Calculations on SnGe2N4 (Pm) with MACE-MPA-0 (machine-learned potential) yield a lowest zone-center optical phonon frequency (negative if imaginary) of 71.57 cm-1. Calculations on ZnGeN$_{2}$ (No. 166) with PET-OMat-S (machine-learned potential) (remark: without LO-TO splitting) yield a highest phonon wavenumber at q = 0 (without LO–TO splitting) of 594 cm-1. Measurements on ZnGeN2 (Pna21) find a highest zone-centre phonon of 785.9 cm⁻¹ (single crystal, polarized micro-Raman).